Simulation summary

palladium(II) selenide (space group P4₂/m) | r2SCAN+rVV10 | net magnetic moment μ: 0.00 μB per atom
titanium vanadium carbide Ti₂V₃C₅ (space group C2/m) | DFT-r2SCAN | net magnetic moment μ: 0.00 μB per atom
niobium nickel silicide Nb₂NiSi₂ (space group Immm) | DFT-r2SCAN | net magnetic moment μ: 0.00 μB per atom
ordered HgGe₀.₅Si₀.₅P₂ (space group I4̄) | DFT-r2SCAN | net magnetic moment μ: 0.00 μB per atom
intermetallic Ta₅W₃ (space group P4/mmm) | r2SCAN+rVV10 | net magnetic moment μ: 0.00 μB per atom
tantalum nickel phosphide TaNiP₂ (space group Pnma) | DFT-r2SCAN | net magnetic moment μ: 0.00 μB per atom
Ag1 Al1 S1 Te1 (space group Cc) | r2SCANh | net magnetic moment μ: 0.00 μB per atom
manganese zirconium oxide MnZrO₃ (space group R3c) | r2SCAN+U | net magnetic moment μ: 0.00 μB per atom
scandium indium nitride Sc₆In₂N (space group Fm3̄m) | DFT-r2SCAN (remark: the magnetic order is undecided) | net magnetic moment μ: 0.24 μB per atom
cadmium orthotellurate (space group P2₁/c) | DFT-HSE06 | net magnetic moment μ: 0.00 μB per atom
Cs2Ag2F5 (space group P4/mmm) | r2SCAN+rVV10 (remark: the magnetic order is undecided) | net magnetic moment μ: 0.02 μB per atom
hexagonal pentatantalum trisilicide | DFT-r2SCAN | net magnetic moment μ: 0.00 μB per atom
orthorhombic gallium ferrite | r2SCAN+U | net magnetic moment μ: 0.00 μB per atom [expt.: saturation moment per atom 0.09 μB (orthorhombic Pc2_1n, ceramic, 5 K, vibrating sample magnetometry)]
aluminum sulfide (space group P3̄m1) | HSE06+D3 | net magnetic moment μ: 0.00 μB per atom
Cl1 F1 H1 Tl1 (space group Ima2) | HSE06+D3 | net magnetic moment μ: 0.00 μB per atom
calcium zinc germanide CaZn₂Ge₂ (space group I4/mmm) | DFT-r2SCAN | net magnetic moment μ: 0.00 μB per atom
calcium copper arsenide CaCu₄As₃ (space group P4/mmm) | DFT-r2SCAN | net magnetic moment μ: 0.00 μB per atom
half-Heusler LuPdSb | DFT-r2SCAN | net magnetic moment μ: 0.00 μB per atom
lead titanium oxide Pb₂Ti₃O₈ (space group Cmc2₁) | DFT-r2SCAN | net magnetic moment μ: 0.00 μB per atom
uranium rhodium carbide U₂RhC₂ (space group I4/mmm) | DFT-r2SCAN | net magnetic moment μ: 0.54 μB per atom
Al4Bi3As (space group P-43m) | r2SCAN+rVV10 | net magnetic moment μ: 0.00 μB per atom
magnesium indium nitride Mg₂InN (space group Cmcm) | DFT-HSE06 | net magnetic moment μ: 0.00 μB per atom
tin sulfide Sn₃S₄ (space group C2/m) | r2SCAN+rVV10 | net magnetic moment μ: 0.00 μB per atom
Mg2Si (space group Fm-3m) | r2SCANh | net magnetic moment μ: 0.00 μB per atom
zirconium chromium arsenide ZrCrAs₂ (space group P3̄m1) | DFT-r2SCAN | net magnetic moment μ: 0.00 μB per atom
RbGeB3O7 (space group Pna21) | DFT-r2SCAN | net magnetic moment μ: 0.00 μB per atom
copper vanadium telluride (space group P4̄3m) | DFT-HSE06 | net magnetic moment μ: 0.00 μB per atom
Ge1 N1 Ti3 (space group Cmcm) | DFT-r2SCAN | net magnetic moment μ: 0.00 μB per atom
intermetallic ScRuZn₂ (space group I4/mmm) | DFT-r2SCAN | net magnetic moment μ: 0.00 μB per atom
scandium molybdenum oxide ScMoO₄ (space group Pbcn) | r2SCAN+U | net magnetic moment μ: 0.00 μB per atom
InTi4N3 (space group P63/mmc) | DFT-r2SCAN | net magnetic moment μ: 0.00 μB per atom
thorium cobalt carbide Th₂CoC (space group Cmcm) | DFT-r2SCAN | net magnetic moment μ: 0.00 μB per atom